Simulation summary

CsKGeF6 [#149] by r2SCAN → electron mass (in the ab plane) 0.62 m_e, electron mass (along c) 0.61 m_e
NiMn2O8 [#147] by r2SCAN+U+rVV10 shifted to the HSE06 gap → refractive index at 589 nm (across c) 2.89, refractive index at 589 nm (along c) 2.85
K2Ti4O9 [C2/m] by HSE06 → calculated band gap 4.81 eV; vs lab value: band gap 3.54 eV (optical absorption edge)
AuPb3 [I-42m] by r2SCAN → absorption of a small sphere in water (400 to 700 nm) 9.8 μm²/μm³, absorption of a small sphere in water (700 to 1350 nm) 2.4 μm²/μm³